Simulation summary

Task: estimate the DFT-PBE result for LiHF2 [R-3m].
Answer: elastic constant C33 192.9 GPa, elastic constant C44 9.65 GPa and Poisson's ratio (Hill average) 0.311

Task: estimate the vdW-DF2 result for alpha-B (-3% biaxial strain parallel to (0001)).
Answer: hole mass (harmonic mean over directions) 0.268 m_e
As measured, unstrained B (β-rhombohedral, R-3m) has a hole mass of 1.8 m_e.

Task: estimate the DFT-PBEsol result for Ga [Cmce] (at 10 GPa).
Answer: volume 17 Å³/atom
In the lab, Ga (Cmce) at ambient pressure shows a volume of 19.47 Å³/atom (diffraction).

Task: estimate the DFT-PBEsol result for Al$_3$Ba$_3$Si$_2$GeH$_3$ [R3] (remark: doubtful).
Answer: static dielectric constant 20

Q: What does vdW-DF-cx give for HfPtSi [F-43m] (-0.75% biaxial strain in the (111) plane)?
A: The computed band gap is 1.3 eV.

Q: What does DFT-PBEsol give for γ-CuTi-type AgZr (at a pressure of 6 GPa)?
A: The resistivity times mean free path, ρλ (in the basal plane) is 11.21 10⁻¹⁶ Ω m² and the resistivity times mean free path, ρλ (along c) is 14.98 10⁻¹⁶ Ω m².

Task: estimate the DFT-PBEsol result for B$_6$Sb$_5$As [Cm].
Answer: bulk modulus 111 GPa

Q: What does HSE06@PBE give for PbNb2O6 [P-31m]?
A: The computed smallest direct gap is 3.938 eV.

Q: What does DFT (r2SCAN) give for Pd [Fm$\bar{3}$m]?
A: The volume is 15 Å³/atom.
In the lab, Pd (Fm-3m) shows a volume of 14.75 Å³/atom (diffraction).

Q: What does DFT (LDA) give for InScLaN$_3$ [I4mm] (lattice fixed to that of YScInN$_3$) (remark: doubtful: the gap is so narrow that the bands may be crossed or inverted)?
A: The computed band gap is 0.1 eV.

Q: What does DFT-PBE give for alpha-NaFeO2-type BiKS$_2$?
A: The volume is 28 Å³/atom.
In experiments on BiKS2 (R-3m), the volume is 27.18 Å³/atom (293 K, diffraction).

Q: What does r2SCAN+D3(BJ) give for zinc-blende ZnSe [F$\bar{4}$3m] (+1.5% biaxial strain parallel to (001), zero out-of-plane strain)?
A: The electron effective mass is 0.12 m_e.
In the lab, unstrained ZnSe (F-43m) shows an electron mass of 0.13 m_e.

Task: estimate the DFT (LDA) result for Al$_2$BP$_3$ [I$\bar{4}$m2] ([100] axis strained uniaxially by -1%).
Answer: electron effective mass 0.32 m_e

Task: estimate the DFT-PBEsol result for TiMoC [I-4m2].
Answer: density 6.827 g/cm³, mean distance to the nearest neighbour 2.032 Å, lattice constant a 4.226 Å, lattice constant c 8.488 Å and mean distance from the Ti site to its 3 nearest neighbours 2.101 Å

Q: What does DFT (r2SCAN) give for Rb2PtSi2 [P-3m1]?
A: The density is 3.440 g/cm³, the mean distance to the nearest neighbour is 2.712 Å, the lattice constant a is 5.968 Å, the lattice constant c is 6.607 Å and the mean distance from the Si site to its first shell of neighbours is 2.103 Å.

Q: What does DFT-PBEsol give for hafnon (HfSiO$_4$) (at a pressure of 6 GPa) (remark: doubtful)?
A: The hole mass (harmonic mean over directions) is 2.240 m_e.

Task: estimate the MACE-MPA-0 (machine-learned potential) result for Li2CGe [P63/mmc].
Answer: elastic constant C11 60.26 GPa, elastic constant C12 66.98 GPa, elastic constant C13 -5.12 GPa, elastic constant C33 120.0 GPa and elastic constant C44 18.75 GPa

Task: estimate the PBEsol on HSE06 bands + spin-orbit coupling result for AlScN$_2$ [R$\bar{3}$m] (remark: doubtful).
Answer: hole mobility at 300 K (in the basal plane) 181.6 cm²/(V s), hole mobility at 300 K (along c) 626.0 cm²/(V s), hole mobility at 300 K (in the strained plane, on average) 181.6 cm²/(V s) and hole mobility at 300 K (normal to the strained plane) 626.0 cm²/(V s)

Q: What does DFT-PBEsol give for Al$_2$GaP$_2$Sb [Cm] (lattice fixed to that of GaAl$_2$P$_2$As)?
A: The computed smallest direct gap is 0.458 eV.

Task: estimate the DFT (r2SCAN) result for NbTi$_2$HfN$_4$ [P$\bar{6}$m2].
Answer: elastic constant C33 621.2 GPa, elastic constant C44 106.5 GPa, Poisson's ratio (Hill average) 0.268, longitudinal speed of sound in a polycrystal 7.711 km/s, transverse speed of sound in a polycrystal 4.341 km/s and elastic Debye temperature 660.0 K

Q: What does DFT-PBE give for ZnO [F$\bar{4}$3m] (at a pressure of 6 GPa)?
A: The bulk modulus is 155 GPa.
In the lab, ZnO (wurtzite, P63mc) at ambient pressure shows a bulk modulus of 139.4 GPa.

Q: What does optB88-vdW give for Na$_2$O [Fm$\bar{3}$m] (uniaxial [001] strain of -3%, laterally clamped) (remark: doubtful)?
A: The hole mass (harmonic mean over directions) is 1.405 m_e.

Q: What does DFT-PBEsol give for rhombohedral AlLaO$_3$ [R$\bar{3}$c]?
A: The lattice constant a is 5.359 Å, the lattice constant c is 13.06 Å, the density is 6.560 g/cm³, the mean distance to the nearest neighbour is 2.018 Å, the shortest distance from Al to its first shell of neighbours is 1.902 Å and the longest distance from Al to its first shell of neighbours is 1.902 Å.
Experiment gives AlLaO3 (R-3c) a = 3.792 Å (pseudocubic perovskite, single crystal, pseudocubic cell) and a density of 6.532 g/cm³ (perovskite, from unit-cell volume).

Task: estimate the HSE06@PBE result for LaNaO$_2$ [R$\bar{3}$m].
Answer: computed smallest direct gap 5.933 eV

Task: estimate the PET-OMAD-S (machine-learned potential) result for NiZr$_2$ [I4/mcm] ([100] axis strained uniaxially by +1.2%).
Answer: volume 18 Å³/atom
Experimentally, unstrained NiZr2 (I4/mcm) has a volume of 18.47 Å³/atom (diffraction).

Q: What does PBE0 give for Ruddlesden-Popper Sr2TiO4 [I4/mmm] (-1.5% uniaxial strain along [001])?
A: The computed band gap is 4.2 eV.
In the lab, unstrained Sr2TiO4 (I4/mmm) shows a band gap of 3.5 eV (powder, UV-Vis against BaSO4).

Task: estimate the DFT-PBEsol result for defect chalcopyrite ZnGa2Se4 [I-4].
Answer: bulk modulus 43 GPa
In experiments on ZnGa2Se4 (defect stannite, I-42m), the bulk modulus is 47 GPa (powder, 300 K, high-pressure X-ray diffraction).

Task: estimate the r2SCAN+D4 result for brucite MgH$_2$O$_2$ (at a pressure of 6 GPa).
Answer: computed smallest direct gap 5.840 eV

Q: What does PW91 give for ZnMgO$_2$ [P4/mmm] (+2.4% biaxial strain parallel to (001))?
A: The hole mass (harmonic mean over directions) is 0.771 m_e, the energy relative to the unstrained cell is 7.812 meV/atom and the mean in-plane stress, positive in tension is 5.204 GPa.

Task: estimate the PET-OMAD-S (machine-learned potential) result for chalcopyrite CdSiAs$_2$.
Answer: volume 24 Å³/atom

Q: What does DFT-PBEsol give for Al$_2$GaP$_3$ [P3m1]?
A: The lattice constant a is 3.861 Å, the lattice constant c is 9.457 Å, the density is 2.945 g/cm³ and the mean distance to the nearest neighbour is 2.363 Å.

Task: estimate the DFT-PBE result for Mo2N [P42/mnm] (on the lattice of Ti2N).
Answer: computed band gap 0.0 eV
As measured, unstrained Mo2N (phase not stated) has a band gap of 0 eV (a metal, no gap).